With DFT (r2SCAN), we obtain for ZrV₂S in #63 an elastic-constant Debye temperature TD of 552.3 K.
Calculations on Hf₅Ga₃ in #193 (-0.8% biaxial strain in the (0001) plane) with DFT (r2SCAN) yield an out-of-plane strain normal to (0001) of 0.478 %.
Calculations on W₂Si in #162 (-2% biaxial strain in the (0001) plane) with DFT (r2SCAN) yield an out-of-plane strain normal to (0001) of 3.112 %.
Calculations on Ca₃CdO₄ in #47 with BLYP (remark: doubtful: it includes the strain energy of another functional's geometry) yield a formation enthalpy of -2.67 eV per atom.
Calculations on Cu₃InSnBi in #146 with DFT (r2SCAN) yield a formation enthalpy of 0.23 eV per atom.
With hybrid DFT (HSE06), we obtain for AgAu₂PSe₄ in #121 an electron effective mass of 0.05 m₀.
Calculations on Ca₂Ir₃Si in #166 with DFT-PBEsol yield a near-Fermi-level density of states (DOS, window half-width ≈ 0.2 eV) of 0.619 states/eV per atom.
Calculations on RuFeIr4 in Pmmm with WC yield a near-Fermi-level density of states (DOS, window half-width ≈ 0.2 eV) of 1.021 states/eV per atom, a spin polarisation of the electronic states near the Fermi level of -1.84 % and a maximum atom-resolved spin moment of 2.146 μB.
With DFT (r2SCAN), we obtain for Al2TiN3 in Cmmm (on the lattice of Sc2TiN3) a near-Fermi-level density of states (DOS, window half-width ≈ 0.4 eV) of 0.259 states/eV per atom, a G_Hill of 85.79 GPa, a VRH Young's modulus of 204.4 GPa, a Poisson's ratio (Voigt–Reuss–Hill average) of 0.191, a longitudinal wave velocity of the polycrystalline aggregate of 7.756 km/s and a transverse elastic wave velocity in the polycrystal of 4.792 km/s.
With MS0, we obtain for MgAu₂SiS₂Se₂ in #5 an average volume per atom of 24.5 Å³ per atom.
With HSEsol, we obtain for RbAlSbH in P63mc a theoretical Eg of 2.26 eV.
With PET-OMat-S (machine-learned potential), we obtain for paramontroseite vanadium(IV) oxide (-1% uniaxial strain along [001]) (remark: doubtful: it relaxed to a cell whose proportions differ from the given one's by over 8%) an average volume per atom of 11.3 Å³ per atom. Measurements on unstrained VO2 (Pnma) find a volume of 11.21 Å³/atom (diffraction).
Calculations on CoNi₂Ge₄ in #166 (on the lattice of PdNi2Ge4) with DFT-PBEsol yield a near-Fermi-level density of states (DOS, window half-width ≈ 0.2 eV) of 0.456 states/eV per atom.
Calculations on Rb₂CdGeSe₄ in #82 (on the lattice of K2CdGeSe4) with DFT (LDA) yield a theoretical minimum direct band gap of 1.440 eV.
Calculations on Cu₄Rh in #87 with DFT (r2SCAN) yield an average volume per atom of 12.0 Å³ per atom.
Calculations on Ti₂Si₅C₇ in #160 (-0.75% biaxial strain in the (0001) plane) with hybrid DFT (HSE06) yield a theoretical Eg of 1.66 eV.
With MACE-MPA-0 (machine-learned potential), we obtain for Ca₂NiCu₃Ga₄ in #115 a bulk modulus B of 63 GPa.
Calculations on HfV₃O₆ in #148 with hybrid DFT (HSE06) yield an average volume per atom of 11.7 Å³ per atom.
Calculations on Mn₂PtNiN in #123 (at 10 GPa) with DFT (r2SCAN) yield a magnetic moment of 1.64 μB per atom.
With TPSS, we obtain for BaPdMnGa in #160 a theoretical Eg of 0.00 eV.
Calculations on SrNiHgGa2 in P4/mmm with vdW-DF yield a near-Fermi-level density of states (DOS, window half-width ≈ 0.2 eV) of 0.570 states/eV per atom.
Calculations on CrIr₄Rh₂Pd in #115 with DFT (r2SCAN) yield a near-Fermi-level density of states (DOS, window half-width ≈ 0.2 eV) of 0.901 states/eV per atom, a spin polarisation of the electronic states near the Fermi level of 16.33 % and a maximum atom-resolved spin moment of 2.192 μB.
Calculations on ZrTiIr4Cu2 in P4/mmm (at 6 GPa) with DFT (r2SCAN) yield a cell parameter a of 3.938 Å, a cell parameter along the c axis of 14.54 Å, a crystal density of 15.25 g/cm^3, an average nearest-neighbor distance ⟨dNN⟩ of 2.660 Å, a shortest Cu–neighbor distance in the first coordination shell of 2.624 Å and a maximum first-shell Cu–neighbour separation r_max of 2.785 Å.
Calculations on FePdNi₆ in #187 with PET-OMat-S (machine-learned potential) yield an average volume per atom of 11.5 Å³ per atom.